Simulation summary

| Crystal | Symmetry | Case | Method | Remark | Result | experiment |
|---|---|---|---|---|---|---|
| IrRhCo₂ | No. 8 | uniaxial [010] strain of +1% | optB88-vdW | - | total magnetic moment per atom 0.58 μ_B/atom | - |
| ordered W₀.₅Mo₀.₅C | No. 25 | - | GGA-PBEsol | - | distance from Mo to its farthest first-shell neighbor 2.193 Å | - |
| Co2AgAl | P-6m2 | - | SevenNet-0 (machine-learned potential) | - | cell volume per atom 13.4 Å^3/atom | - |
| beta-quartz SiO₂ | - | - | GGA-PBE | - | ΔE_f -2.80 eV/atom | SiO2 (P3121): formation enthalpy = -910.9 kJ/mol, or -3.147 eV/atom (298 K, Kubaschewski thermochemical tables) |
| spinel In₂CdS₄ | - | - | LAK | - | computed minimum vertical band gap 2.718 eV | smallest direct gap = 2.62 eV (spinel, 300 K, allowed transition, optical) |
| Al₃NAs₂ | No. 119 | - | PW91 | - | bulk modulus K 87 GPa | - |
| InAlO₃ | No. 194 | under biaxial strain of -1.5% in the (0001) plane | HSE06@PBE | - | computed minimum vertical band gap 4.506 eV | - |
| HfVSe2Te2 | - | sheet | GGA-PBE | - | a-axis length 3.697 Å; unit-cell parameter b 6.381 Å; avg. NN distance r_NN 2.639 Å; vertical distance between the top and bottom atoms 3.418 Å; shortest bond length from Hf to its first coordination sphere 2.615 Å; distance from Hf to its farthest first-shell neighbor 2.910 Å | - |
| Ti₃Co₂NiSi₃ | No. 38 | under biaxial strain of +1.5% in the (001) plane | GGA-PBE | - | distance from Ti to its farthest first-shell neighbor 3.148 Å; strain perpendicular to the (001) plane -1.111 % | - |
| Mg₄PTe₂Br | No. 25 | - | GGA-PBE | - | electron effective mass m* 0.20 m_e | - |
| Ba₃Mg₂Hf₃As₁₀ | No. 38 | - | PET-OMat-S (machine-learned potential) | - | lowest q = 0 optical phonon frequency ν_opt (minus sign if imaginary) -94.53 cm⁻¹ | - |
| InAlBN₃ | No. 156 | - | r2SCAN+rVV10 | - | cell volume per atom 10.5 Å^3/atom | - |
| HfO₂ | No. 12 | +1.6% (100) biaxial strain, out-of-plane dimension fixed | GGA-PBE | - | electron effective mass m* 2.62 m_e | - |
| TiPt₃Se₈ | No. 12 | under biaxial strain of +2.4% in the (100) plane | rev-vdW-DF2 | - | computed energy gap 0.00 eV | - |
| rutile MgF₂ | No. 136 | under biaxial strain of -0.8% in the (001) plane | CHGNet 0.3.0 (machine-learned potential) | - | E(ε) − E(0) 0.673 meV atom⁻¹; mean in-plane stress σ_∥ (positive = tensile) -1.250 GPa | - |
| FeTa₂VO₈ | No. 44 | - | PBE+U | - | ΔE_f -2.86 eV/atom | - |
| TiSi₂ | No. 225 | - | MS2 | - | cell volume per atom 17.5 Å^3/atom | TiSi2 (Fddd): volume = 14.14 Å³/atom (diffraction) |
| zinc-blende GaAs | F-43m | +3% biaxial strain in the (001) plane, other dimensions held | r²SCAN | - | avg. NN distance r_NN 2.503 Å; shortest bond length from Ga to its first coordination sphere 2.503 Å; distance from Ga to its farthest first-shell neighbor 2.503 Å | - |
| BiTeCl | - | free-standing 2D crystal | HSE06+D3(BJ) | - | computed energy gap 2.52 eV | - |
| Li₃Ag₃I₅Br | No. 156 | - | GGA-PBEsol | - | ρ 5.715 g/cc; avg. NN distance r_NN 2.940 Å; a-axis length 4.188 Å; lattice parameter c 20.26 Å; mean bond length between the I site and its 6 nearest neighbours 2.962 Å | - |
| Si₂GeO₆ | No. 21 | +2.4% uniaxial deformation along [100], cell otherwise fixed | GGA-PBEsol | - | avg. NN distance r_NN 1.640 Å; shortest bond length from Si to its first coordination sphere 1.627 Å; distance from Si to its farthest first-shell neighbor 1.628 Å | - |
| Fe₃Co₂Ni₇ | No. 25 | - | MACE-MPA-0 (machine-learned potential) | without LO-TO splitting | top zone-centre optical mode 262 cm⁻¹ | - |
| TaSbO₅ | No. 6 | - | GGA-PBEsol | - | hole eff. mass (directional harmonic avg.) 2.035 m_e | - |
| ordered PbTi₀.₅Hf₀.₅O₃ | No. 25 | - | MACE-MPA-0 (machine-learned potential) | - | lowest q = 0 optical phonon frequency ν_opt (minus sign if imaginary) -48.25 cm⁻¹ | - |
| ordered Hf₀.₈Ti₀.₂C | No. 71 | - | GGA-PBEsol | - | D(E) averaged from about 0.2 eV below to about 0.2 eV above E_F 0.142 states/eV per atom | - |
| SrCaTi2O6 | I-42m | -3.6% biaxial strain in the (001) plane, other dimensions held | GGA-PBEsol | - | lowest q = 0 optical phonon frequency ν_opt (minus sign if imaginary) 74.52 cm⁻¹; orientationally averaged electronic relative permittivity ε_r,∞ 6.254; directionally averaged long-wavelength refractive index 2.501; extraordinary minus ordinary refractive index -0.022 | - |
| VPdNi | No. 44 | - | GGA-PBE | - | ρ 9.175 g/cc; avg. NN distance r_NN 2.577 Å; a-axis length 2.690 Å; unit-cell parameter b 3.597 Å; lattice parameter c 8.084 Å; mean bond length between the Pd site and its 12 nearest neighbours 2.655 Å | - |
| ordered PbZr₀.₅Ti₀.₅O₃ | No. 25 | - | GGA-PBE | - | computed minimum vertical band gap 2.321 eV | - |
| Tl2Ba2CuO6 | I4/mmm | -1% uniaxial strain along [001] | PET-OMAD-S (machine-learned potential) | - | cell volume per atom 15.6 Å^3/atom | unstrained Tl2Ba2CuO6 (Cmce): volume = 15.87 Å³/atom (diffraction) |
| Cu₂S | No. 224 | under biaxial strain of +1.5% in the (001) plane | B3PW91 | - | computed minimum vertical band gap 2.549 eV | Cu2S (γ (chalcocite), P21/c): smallest direct gap = 1.83 eV (film, 300 K, transmission and reflection) |
| LiRh | No. 187 | under biaxial strain of -1% in the (0001) plane | GGA-PBEsol | - | D(E) averaged from about 0.2 eV below to about 0.2 eV above E_F 0.728 states/eV per atom; mean Fermi velocity ⟨v_F⟩ 4.520 10⁵ m/s; E(ε) − E(0) 3.696 meV atom⁻¹; mean in-plane stress σ_∥ (positive = tensile) -4.510 GPa | - |
| alpha-alane (AlH₃) | - | at 4.5 GPa | WC | - | cell volume per atom 7.2 Å^3/atom | AlH3 (Pnnm) at ambient pressure: volume = 9.52 Å³/atom (293 K, diffraction) |